DFT results

- Y2ReAl3 [R-3m]: DFT (r2SCAN) shear modulus 68 GPa, Young's modulus 169 GPa
- NiTeO4 [P21/c]: r2SCAN+U B_0 164 GPa
- ThCo2Ni3 [Cmmm], (010) surface: RPBE (remark: on the ThNi side of (010), next to Ni and Th) dissociation barrier of adsorbed N2 (RPBE) 1.02 eV, RPBE activation energy for N2 dissociation from the gas phase 0.10 eV, RPBE energy of N2 fragments coadsorbed on neighboring sites -0.99 eV, N2 dissociation TS energy (RPBE) 0.102 eV
- MoCd8Zn7Si16P32 [I-4]: DFT (r2SCAN) site magnetic moment (max.) 2.02 μB, magnetization 0.04 T
- CsErZnTe3 [Cmcm]: DFT (r2SCAN) (remark: 4f levels left out) calculated bandgap energy 1.77 eV; vs experiment: band gap 2.12 eV (orthorhombic, approximate)
- LaRhIn2 [Cmcm]: DFT (r2SCAN) minimum swap energy ΔE_swap over pairs of unlike atoms 1.58 eV
- ZnIn2SnO6 [R3], neutral O vacancy: DFT (r2SCAN) change in total supercell magnetisation on introducing a vacancy 0.00 μB
- NaPt3Si2 [Imm2], face: (0 1 0): DFT (r2SCAN) surface energy of the most stable (010) termination 0.75 J m⁻²
- Rb2NpO4 [I4/mmm]: r2SCAN+U crystallographic density D_x 6.01 g/cm^3
- KSbSe2 [P-1]: hybrid DFT (HSE06) calculated direct band gap 2.13 eV
- wurtzite ZnO [P63mc], In on Zn's site: a hydrogen-like model (on r2SCAN's band mass) (remark: a hydrogen-like estimate) deepest defect energy level above the VBM or below the CBM, whichever is closer (DFT-HSE06) 0.03 eV, HSE06 depth of the In donor level below the CBM 0.03 eV
- Pd3Sn2Sb [Cmcm]: r2SCAN+rVV10 magnetic moment per atom 0.00 μB per atom
- CaPt5 [P6/mmm], (21-30) slab: DFT (r2SCAN) work function φ 4.31 eV
- GdPd5 [Cmmm], (010) slab: DFT (r2SCAN) surface energy 1.56 J m⁻²
- Mg7Pt2Au2 [Imm2], (011) slab: DFT (r2SCAN) surface energy 0.97 J m⁻²
- pretulite (ScPO4): DFT (r2SCAN) volume 10.5 Å³/atom; vs experiment: volume 10.50 Å³/atom (diffraction)
- La3Ga [Pm-3m]: DFT (r2SCAN) volume 30.0 Å³/atom
- Ba3In2O5Te [P4/mmm]: DFT (r2SCAN) crystallographic density D_x 6.48 g/cm^3, E_compound − E_competing phases -8 meV atom⁻¹, cohesive energy E_c 4.78 eV/atom
- wurtzite CdTe [P63mc], (11-20) surface: the study of adsorption in HSE06+D4 (starting from r2SCAN+rVV10's structures) HSE06-D4 adsorption energy of CO -0.27 eV
- CdInAlO4 [Cmcm], gap: HSE06, wavelength: 589, thickness: 500: r2SCAN with independent particles and HSE06's gap variation of the optical absorption onset with polarisation 0.80 eV, α at λ = 589 nm 0.00 per μm, maximum theoretical power conversion efficiency (PCE) of a solar absorber layer 500 nm thick 1.5 %, IPA optical dielectric constant 3.58, Abbe number (ν_d) 27.8
- Li5Nb6O18 [P1]: DFT (r2SCAN) shear modulus 63 GPa, Young's modulus 158 GPa
- Mg2Ni3O8 [C2/m], substitutional copper impurity at the nickel site: the study of a defect (r2SCAN, against HSE06's band edges) defect formation energy at mid-gap under the most favorable growth conditions 0.95 eV
- La8Te2S2I5 [P-3m1]: r2SCAN+rVV10 formation energy from the elements -1.72 eV/atom
- Ca7Pd8SnTe8O48 [P-1]: r2SCANh volume 12.6 Å³/atom